Computed values

MACE-MPA-0 (machine-learned potential) gives Sn₄AgPd (P4/mmm) an atomic volume of 25.1 Å3/atom.
HISS gives Zn₂AuBa (R3m) an electronic density of states near the Fermi level (within about 0.2 eV) of 0.404 states/eV per atom and an average band velocity magnitude at EF of 7.513 10⁵ m/s.
LDA gives Al₂Zr (P6/mmm) an atomic volume of 17.2 Å3/atom.
r²SCAN+D3(BJ) predicts that Sn₂HfO₆ (R3̄) (P = 2 GPa) has an atomic volume of 12.9 Å3/atom.
r2SCAN predicts that InGaB2N4 (Amm2) (+2.4% uniaxial strain along [010]) has a calculated lowest direct band-gap energy E_dir of 2.146 eV.
HSE12s predicts that Cr3Si-type V₃Ge has an atomic volume of 13.1 Å3/atom. Experimentally, it has a volume of 13.48 Å³/atom (diffraction).
AM05 predicts that Hg₂AgBSe₄ (I4̄) has an atomic volume of 23.8 Å3/atom.
HSEsol gives AlCaSiN₃ (P2₁) a bulk modulus of 189 GPa.
LAK gives NbRu2Pt (P4/mmm) an atomic volume of 15.5 Å3/atom.
r2SCAN predicts that K2ZnGeCl6 (R3) has a lowest zone-center optical phonon frequency (negative if imaginary) of 32.45 1/cm.
PBEsol gives ZnGaInO₄ (R3m) (-2% (0001) biaxial strain) a lowest zone-center optical phonon frequency (negative if imaginary) of 84.83 1/cm, an average lattice thermal conductivity at 300 K of 24.80 W/mK, a lattice thermal conductivity perpendicular to the c axis at 300 K of 28.37 W/mK, a κph ∥ c at 300 K of 17.66 W/mK and an orientation-averaged phonon thermal conductivity at 300 K for isotopically pure material of 25.48 W/mK.
GFN1-xTB (tight binding) predicts that Ag2PbI4 (C2/m) (remark: doubtful: it relaxed to a cell whose proportions differ from the given one's by over 8%) has a harmonic mean of the directional hole effective masses of 0.673 m0, a polycrystalline shear modulus in the Voigt-Reuss-Hill approximation of 7.71 GPa, a VRH Young's modulus of 20.98 GPa, a Poisson's ratio νH in the Hill approximation of 0.360 and a longitudinal wave velocity of the polycrystalline aggregate of 2.421 km/s.